DFT results

trigonal Ge3 Si2 Sn1 (space group P3m1, #156), uniaxial strain ∥ [1-100]: -1.5%; GFN1-xTB (tight binding); volume 25 Å³ per atom
trigonal Ba2 Br6 Mg1 (space group P-3m1, #164); PET-OMAD-S (machine-learned potential); volume 33 Å³ per atom
rhombohedral Se1 Te1 Zn2 (space group R3m, #160), uniaxial strain ∥ [0001]: +1%; RPBE; volume 29 Å³ per atom
K2CdHgCl6 (space group P4/mmm), at 4.5 GPa; DFT-PBEsol; volume 25 Å³ per atom
rhombohedral BST50 (space group R3m, #160), biaxial ε<sub>∥</sub> = -0.75%, (0001) plane; PET-OMAD-S (machine-learned potential); volume 12 Å³ per atom
trigonal Al5 B1 N6 (space group P3m1, #156), at p = 5 GPa; DFT-r2SCAN; volume 9 Å³ per atom
silver, at p = 9 GPa; CHGNet 0.3.0 (machine-learned potential); volume 17 Å³ per atom [observed: Ag (Fm-3m) at ambient pressure: volume 16.87 Å³/atom (diffraction)]
tetragonal Ag2 Cu7 Pt3 (space group P-4m2, #115); PET-OMat-S (machine-learned potential); volume 14 Å³ per atom
In (space group Fm-3m); DFT-PBEsol; volume 25 Å³ per atom [observed: In (I4/mmm): volume 25.49 Å³/atom (diffraction)]
rhombohedral As2 Pb1 Si1 (space group R3m, #160); DFT-PBEsol; volume 27 Å³ per atom
orthorhombic B2 N1 P1 (space group Pmm2, #25), at p = 1 GPa; SevenNet-0+D3(BJ) (machine-learned potential) (remark: doubtful: it relaxed to a cell whose proportions differ from the given one's by over 8%); volume 12 Å³ per atom
orthorhombic Al4 As3 P1 (space group Amm2, #38); GFN1-xTB (tight binding); volume 22 Å³ per atom
tetragonal In1 Mn6 N2 Zn1 (space group P4/mmm, #123); DFT (LDA); volume 10 Å³ per atom
orthorhombic K1 O6 Sc1 Ti2 (space group Amm2, #38); DFT-PBE; volume 12 Å³ per atom
monoclinic Ge1 O8 Si3 (space group C2/m, #12), biaxial ε<sub>∥</sub> = -1.5%, (100) plane; PET-MAD-S 1.6 (machine-learned potential); volume 8 Å³ per atom
alpha-quartz silica (space group P3<sub>2</sub>21, #154), biaxial ε<sub>∥</sub> = +0.5%, (0001) plane; LAK; volume 13 Å³ per atom [observed: unstrained SiO2 (P3221): volume 12.55 Å³/atom (diffraction)]